Simulation summary

With rev-vdW-DF2, we obtain for Ga3AlBP5 (space group #160) a calculated band gap of 0.77 eV.
With DFT-PBEsol, we obtain for Ni3Cu2 (space group R-3m) (at 8 GPa) a calculated band gap of 0.00 eV.
Calculations on MgAs2 (space group #98) with DFT-HSE06 yield a calculated band gap of 1.52 eV.
Calculations on Al4N3P (space group #215) (under biaxial strain of +2.25% in the (001) plane) with r2SCAN+D3(BJ) (remark: doubtful: so small a gap may close between the k-points) yield a calculated band gap of 0.05 eV.
Calculations on In7P6Sb (space group #160) (+1.5% [1-100]/[11-20] shear strain) with DFT (LDA) yield a calculated band gap of 0.00 eV.
Calculations on Ca2GaIO6 (space group #146) with LC-ωPBE yield a calculated band gap of 9.89 eV.
Calculations on BaSrCdAs2 (space group #36) (cell parameters taken from BaSrMgAs2) with TASK yield a calculated band gap of 1.63 eV.
Calculations on Ag2ZnSiTe4 (space group I-42m) with r2SCAN+D3(BJ) yield a calculated band gap of 0.47 eV.
Calculations on NaAgHgSiTe4 (space group #82) with TASK yield a calculated band gap of 1.56 eV.
In the lab, unstrained YN (Fm-3m) shows a band gap of 1.5 eV. With DFT-HSE06, we obtain for B1 yttrium nitride (under biaxial strain of +0.5% in the (001) plane) a calculated band gap of 1.06 eV.
Calculations on Cd2Pb2STe3 (space group #156) with DFT-HSE06 yield a calculated band gap of 1.77 eV.
With PBE0@PBE, we obtain for beta-sodium disulfide (space group #194) (+3% biaxial (0001) strain at constant perpendicular cell length) a calculated band gap of 3.15 eV.
With DFT-HSE06, we obtain for WAlO4 (space group #65) (under biaxial strain of +1% in the (001) plane) a calculated band gap of 0.00 eV.
Calculations on FrIrF6 (space group #148) with DFT-HSE06 yield a calculated band gap of 1.93 eV.
With DFT-HSE06, we obtain for PtInSn (space group #216) a calculated band gap of 0.00 eV.
Calculations on CuCdAlSe3 (space group #8) (cell parameters taken from CuCdAlS3) with DFT (LDA) yield a calculated band gap of 0.87 eV.
Calculations on PtRh2 (space group #164) with HISS+SOC yield a calculated band gap of 0.00 eV.
Calculations on BaSrCrTaO6 (space group F-43m) (at 2 GPa) with DFT-PBEsol (remark: not the ground state) yield a calculated band gap of 0.67 eV.
With DFT-HSE06, we obtain for Li2TiN2 (space group #164) a calculated band gap of 1.90 eV.
With DFT-HSE06, we obtain for Cd4SSeTe2 (space group #160) a calculated band gap of 0.91 eV.
Calculations on LuScAu2O6 (space group #10) (under biaxial strain of +3% in the (100) plane) with HISS yield a calculated band gap of 2.32 eV.
In experiments on RbYS2 (R-3m), the band gap is 4.04 eV (doped, band edge in photoluminescence excitation). Calculations on RbYS2 (space group #194) with r2SCAN50+SOC yield a calculated band gap of 5.81 eV.
Calculations on W3NbC4 (space group Amm2) with DFT-HSE06 yield a calculated band gap of 0.00 eV.
Calculations on VAu4 (space group #139) with LDA (VWN) yield a calculated band gap of 0.00 eV.
With rVV10, we obtain for GaSeCl (space group #11) (cell parameters taken from GaSCl) a calculated band gap of 1.79 eV.
As measured, unstrained IrO2 (rutile, P42/mnm) has a band gap of 0 eV (metallic, no gap). Calculations on IrO2 (space group P42/mnm) (+2.25% shear strain between [100] and [001]) with DFT-HSE06 yield a calculated band gap of 0.00 eV.
When InAs0.4Sb0.6 (alloy, F-43m) is measured, the optical gap is 0.1 eV (298 K, approximate composition of gap minimum; may be raised by Moss-Burstein shift, optical absorption). Calculations on In5Sb3As2 (space group C2) with DFT-PBEsol yield a calculated band gap of 0.00 eV.
With B3PW91, we obtain for potassium hexafluorotantalate (space group #225) (cell parameters taken from RbTaF6) a calculated band gap of 8.82 eV.
With PBEsol+D3(BJ), we obtain for elpasolite Cs2KCuF6 (under biaxial strain of -1.6% in the (111) plane) a calculated band gap of 1.07 eV.
With DFT-HSE06, we obtain for ZnBiAsSe (space group #160) (cell parameters taken from ZnInAsSe) a calculated band gap of 0.40 eV.
Calculations on TiNb2CN2 (space group #139) with HISS yield a calculated band gap of 0.00 eV.
With optB86b-vdW, we obtain for Ba4ZnCd (space group Cmmm) (-3% biaxial strain in the (001) plane) a calculated band gap of 0.00 eV.